With HSE06@PBE, we obtain for calcium lead fluoride (CaPbF4) in P4/nmm a theoretical energy gap of 5.27 eV.
With PBE, we obtain for CsMoF3 in Pm-3m an average volume per atom of 18.9 Å³/atom.
Calculations on cobalt platinum nickel silicide (CoPt2NiSi4) in Pm with PET-OMat-S (machine-learned potential) yield a polycrystalline shear modulus in the Voigt-Reuss-Hill approximation of 79.19 GPa and an isotropic Young's modulus in the Voigt–Reuss–Hill (VRH) scheme of 206.9 GPa.
With PBEsol, we obtain for indium gallium aluminum phosphide (In2GaAlP4) in P1 (P1 ordered phase, 58% dissimilar pairs) an average volume per atom of 22.7 Å³/atom.
Calculations on Ca2ZnN2 in I4/mmm (-2.4% uniaxial strain along [110]) with HSE06@PBE yield a theoretical energy gap of 1.79 eV. In experiments on unstrained Ca2ZnN2 (crystalline Ca2ZnN2, I4/mmm), the band gap is 1.6 eV (powder).
Calculations on intermetallic GdCo2Al9 in P6/mmm with PBE+U yield a net magnetic moment μ of 0.63 μ_B/atom.
Calculations on MnAuAl4 in I422 with LDA yield a density of states within about 0.2 eV of the Fermi energy of 0.466 states/eV per atom, a spin polarisation in the vicinity of the Fermi level of 10.75 % and a largest atomic spin magnetic moment of 1.848 μ_B.
Calculations on Pt with PBE yield a second-order elastic constant C44 of 65.58 GPa, a Hill-averaged Poisson ratio of 0.396, a polycrystalline longitudinal sound velocity of 3.951 km/s, a transverse sound velocity v_t of the polycrystalline aggregate of 1.640 km/s and a Θ_D (elastic) of 221.1 K. Experiment gives it a C44 of 76.5 GPa (fcc), a Poisson's ratio of 0.38 (polycrystal, 295 K), a longitudinal speed of sound of 4.08 km/s (polycrystal), a transverse speed of sound of 1700 m/s (298 K, approximate typical value) and a Debye temperature of 240 K (fcc).